Compound; Symmetry; Case; Functional; Remark; Result; experiment
Cs2AgInI6; P4/mmm; -; PET-OMAD-S (machine-learned potential); -; "shear modulus (Hill average) 9.23 GPa; Young's modulus (Hill average) 24.03 GPa; elastic constant C11 40.42 GPa; elastic constant C12 10.81 GPa; elastic constant C13 10.88 GPa; elastic constant C33 35.67 GPa"; -
antifluorite dipotassium oxide; -; -; DFT (PBEsol); -; "shear modulus (Hill average) 14.19 GPa; Young's modulus (Hill average) 36.98 GPa; elastic constant C11 67.50 GPa; elastic constant C12 13.07 GPa; elastic constant C44 8.89 GPa"; -
titanium mononitride; Fm-3m; with the lattice vectors of ZrN; PET-MAD-S 1.6 (machine-learned potential); -; "shear modulus (Hill average) 78.15 GPa; Young's modulus (Hill average) 181.5 GPa; elastic constant C11 144.3 GPa; elastic constant C12 61.92 GPa; elastic constant C44 119.8 GPa; Poisson's ratio (Hill average) 0.162"; "unstrained TiN (NaCl type, Fm-3m): Young's modulus 390 GPa; unstrained TiN (cubic, Fm-3m): shear modulus 192 GPa, Poisson's ratio 0.19"
InAuSb2; P-4m2; -; PET-MAD-S 1.6 (machine-learned potential); doubtful: it relaxed to a cell whose proportions differ from the given one's by over 8%; "shear modulus (Hill average) 3.20 GPa; Young's modulus (Hill average) 9.36 GPa; elastic constant C11 68.55 GPa; elastic constant C12 45.05 GPa; elastic constant C13 45.14 GPa; elastic constant C33 38.71 GPa"; -
Ge5Si7; Pmm2; -; PET-OMAD-S (machine-learned potential); -; "shear modulus (Hill average) 46.36 GPa; Young's modulus (Hill average) 116.2 GPa"; -
ScZn2Se3F; P-6m2; -; PET-MAD-S 1.6 (machine-learned potential); -; "shear modulus (Hill average) 20.86 GPa; Young's modulus (Hill average) 58.11 GPa; elastic constant C11 143.0 GPa; elastic constant C12 85.75 GPa; elastic constant C13 48.66 GPa; elastic constant C33 159.7 GPa"; -
YNiSb; F-43m; -; SevenNet-l3i5+D3(BJ) (machine-learned potential); -; "shear modulus (Hill average) 37.88 GPa; Young's modulus (Hill average) 101.9 GPa; elastic constant C11 184.1 GPa; elastic constant C12 71.97 GPa; elastic constant C44 28.99 GPa; Poisson's ratio (Hill average) 0.345"; -
zinc-blende gallium antimonide; F-43m; -; PET-MAD-S 1.6 (machine-learned potential); -; "shear modulus (Hill average) 28.52 GPa; Young's modulus (Hill average) 71.58 GPa; elastic constant C11 74.37 GPa; elastic constant C12 35.79 GPa; elastic constant C44 37.08 GPa"; shear modulus 34.2 GPa (isotropic average of measured elastic constants), Young's modulus 88 GPa (zincblende, isotropic polycrystal average), C11 88.4 GPa (at 298 K, from ultrasonic wave velocities), C12 40.4 GPa (single crystal, 298 K, adiabatic), C44 43.2 GPa (zinc blende, 300 K)